We ran DFT-PBEsol on HgZn3STe3 (P3m1, #156) (biaxially strained by +0.8% in the (10-10) plane) and found that its volume is 27.4 Å^3/atom. We ran DFT-PBEsol on Sc4As3Se (Cmmm, #65) and found that its volume is 19.8 Å^3/atom. When CN (Pnnm, #58) (biaxially strained by -0.5% in the (010) plane) is calculated with DFT-PBEsol, the volume is 6.1 Å^3/atom. We ran PET-OMat-S (machine-learned potential) on CoPtGe (F-43m) and found that its volume is 15.2 Å^3/atom. We ran HSE12s on Rb2NaCaF6 (Fm-3m) (at 6 GPa) and found that its volume is 15.5 Å^3/atom. We ran DFT (r2SCAN) on TiTa2W3 (P2/m, #10) and found that its volume is 16.6 Å^3/atom. We ran AM05 on Sr2NbO4 (I4/mmm, #139) (under 10 GPa pressure) and found that its volume is 13.8 Å^3/atom. Measurements on MnV2O6 (C2/m) find a volume of 11.39 Å³/atom (diffraction). We ran r²SCAN+rVV10 on brannerite-type MnV2O6 and found that its volume is 10.9 Å^3/atom. When La2AsS (P4/mmm, #123) is calculated with hybrid DFT (HSE06), the volume is 27.4 Å^3/atom. We ran LAK on In3BN2P2 (P-4m2, #115) and found that its volume is 17.3 Å^3/atom. When Al2Ga2PAs2Sb (P1) is calculated with r²SCANh, the volume is 23.5 Å^3/atom. We ran DFT-PBEsol on Cr4N (Cmmm, #65) and found that its volume is 10.2 Å^3/atom. When β-HfMo2O8 (+3% uniaxial strain parallel to [100]) is calculated with DFT-PBEsol, the volume is 12.8 Å^3/atom. We ran SevenNet-0+D3(BJ) (machine-learned potential) on SeIBr (P1, #1) (remark: doubtful: it relaxed to a cell whose proportions differ from the given one's by over 8%) and found that its volume is 34.0 Å^3/atom. When InBiTa2O8 (P-1, #2) (biaxially strained by -0.8% in the (001) plane) is calculated with hybrid DFT (HSE06), the volume is 12.6 Å^3/atom. Measurements on unstrained Li2Te (Fm-3m) find a volume of 22.93 Å³/atom (diffraction). We ran DFT (r2SCAN) on antifluorite Li2Te (biaxially strained by -1% in the (001) plane) and found that its volume is 22.7 Å^3/atom. We ran EAM (force field) on AgPd (I41/amd, #141) and found that its volume is 15.7 Å^3/atom. Experiment gives In2Te5 (C2/c) a volume of 35.19 Å³/atom (diffraction). We ran DFT (r2SCAN) on In2Te5 (I4/m, #87) and found that its volume is 36.1 Å^3/atom. We ran DFT (r2SCAN) on AlB2As2Sb (P3m1, #156) and found that its volume is 18.3 Å^3/atom. We ran hybrid DFT (HSE06) on ordered YP0.25Sb0.75 (Cmmm, #65) and found that its volume is 27.8 Å^3/atom. When Ta2NiAl3 (P63/mmc, #194) is calculated with PET-OMat-S (machine-learned potential), the volume is 14.8 Å^3/atom. We ran DFT-PBEsol on MgLaCuP2 (P3m1) and found that its volume is 20.0 Å^3/atom. When Ti6GaN (R-3) is calculated with DFT-PBEsol, the volume is 14.8 Å^3/atom. When TiZrCGe (P-6m2, #187) is calculated with DFT-PBEsol, the volume is 14.6 Å^3/atom. We ran MACE-MPA-0 (machine-learned potential) on MnRh2Ga (Fm-3m, #225) (-0.75% uniaxial strain parallel to [001]) and found that its volume is 14.0 Å^3/atom. We ran DFT-PBEsol on Fe4Si3Ge (Im-3m) and found that its volume is 10.6 Å^3/atom. When Al3TiRh4 (P4/mmm) is calculated with BEEF-vdW, the volume is 14.0 Å^3/atom. In experiments on BaP2O6 (P212121), the volume is 13.95 Å³/atom (293 K, diffraction). When BaP2O6 (P-31m, #162) is calculated with SCAN+rVV10, the volume is 11.7 Å^3/atom. We ran SevenNet-0 (machine-learned potential) on BaHfSb2O8 (P-3m1) and found that its volume is 18.6 Å^3/atom. We ran hybrid DFT (HSE06) on YCuPb5 (P4/mmm, #123) and found that its volume is 27.6 Å^3/atom. When C3IN (P21/m, #11) (under 6 GPa pressure) is calculated with r²SCAN+D3(BJ), the volume is 15.9 Å^3/atom. When VMoIrRh (Pmmm, #47) is calculated with WC, the volume is 14.0 Å^3/atom.